DFT results

Fe2ScSbS5 (space group C2/m) was studied in r²SCAN+rVV10, where its formation energy equals -0.9 eV per atom.
WO2 (space group Pnma) was studied in r²SCAN+U, where its formation energy equals -1.9 eV per atom. In experiments on WO2 (P21/c), the formation enthalpy is -589.6 kJ/mol (298 K, Kubaschewski thermochemical tables).
Within r2SCAN meta-GGA, Fe4Co4Si3 (space group I-4m2) is found to have a formation energy of -0.3 eV per atom.
LaNiPdCu (space group Pmma) was studied in r²SCAN+rVV10, where its formation energy equals -0.4 eV per atom.
Within r2SCAN meta-GGA, CuF2 (cupric fluoride) (space group Pbca) is found to have a formation energy of -1.8 eV per atom. Experiment gives CuF2 (P21/c) a formation enthalpy of -540 kJ/mol (298 K).
K2NaP (space group P63/mmc) was studied in r2SCAN meta-GGA, where its formation energy equals -0.4 eV per atom.
NiFe2Cl6 (space group I-42d) was studied in r²SCAN+U+rVV10, where its formation energy equals -1.2 eV per atom.
Ti4Fe2Ru7Al (space group R-3m) was studied in r2SCAN meta-GGA, where its formation energy equals -0.6 eV per atom.
Within vdW-DF-cx, CoRhBi2 (space group Pmm2) is found to have a formation energy of 0.2 eV per atom.
Within r2SCAN meta-GGA, NbW2Mn4B4 (space group I4/mmm) is found to have a formation energy of -0.3 eV per atom.
Mo3Si (space group I4/mcm) was studied in r2SCAN meta-GGA, where its formation energy equals 0.0 eV per atom. Experiment gives Mo3Si (Pm-3n) a formation enthalpy of -116.4 kJ/mol (298 K, Knudsen effusion).
Within r²SCAN+rVV10, PbIn2Se4 (space group Pnma) is found to have a formation energy of -0.7 eV per atom.
Within r²SCAN+rVV10, HfZrSnO6 (space group Pna21) is found to have a formation energy of -3.2 eV per atom.
Within r2SCAN meta-GGA, Pt3C (space group P21/m) is found to have a formation energy of 0.1 eV per atom.
Within r²SCANh, NbPO5 (niobium oxide phosphate) (space group C2) is found to have a formation energy of -2.4 eV per atom.
TcNiSi2 (space group C2) was studied in r2SCAN meta-GGA, where its formation energy equals -0.5 eV per atom.
Zr2TaFe6 (space group P-3m1) was studied in DFT (PBEsol), where its formation energy equals -0.3 eV per atom.
Within r2SCAN meta-GGA, TiMo3Sn2 (space group P4/mbm) is found to have a formation energy of 0.0 eV per atom.
Ni3Cu3Te (space group C2/m) was studied in r2SCAN meta-GGA, where its formation energy equals 0.0 eV per atom.
Within r2SCAN meta-GGA, RbCeHgO3 (space group C2/m) is found to have a formation energy of -2.2 eV per atom.
Within r2SCAN meta-GGA, K2Pt3TiCl12 (space group P-1) is found to have a formation energy of -1.3 eV per atom.
BaYCuO3 (space group C2/c) was studied in r2SCAN meta-GGA, where its formation energy equals -2.7 eV per atom.
Within HSE06 hybrid DFT, Ca2Cu5Co4AuGe4O24 (space group P222) is found to have a formation energy of -1.3 eV per atom.
FeGaMoO6 (space group P-6m2) was studied in r²SCAN+U, where its formation energy equals -1.8 eV per atom.
Fe2GaGe (space group P4/mmm) was studied in r2SCAN meta-GGA, where its formation energy equals 0.1 eV per atom.
HfRh (space group Cmcm) (without spin polarization) was studied in r2SCAN meta-GGA, where its formation energy equals -0.9 eV per atom. In experiments on HfRh (Pm-3m), the formation enthalpy is -191.6 kJ/mol (experimental value quoted from Topor and Kleppa).
AgAlTi2O6 (space group C2/m) was studied in r2SCAN meta-GGA, where its formation energy equals -2.8 eV per atom.
BaIr2Si2 (space group I4/mmm) (no spin) was studied in r2SCAN meta-GGA, where its formation energy equals -0.6 eV per atom.
Within r2SCAN meta-GGA, Cu2PdGeO5 (space group P-1) is found to have a formation energy of -1.1 eV per atom.
Nb3Mn3BeSiP (space group P-6) was studied in r2SCAN meta-GGA, where its formation energy equals -0.6 eV per atom.
CuMgMo2N3 (space group R-3m) was studied in r2SCAN meta-GGA, where its formation energy equals -0.6 eV per atom.
Na2Ti5Se8 (space group Cm) was studied in r2SCAN meta-GGA, where its formation energy equals -1.3 eV per atom.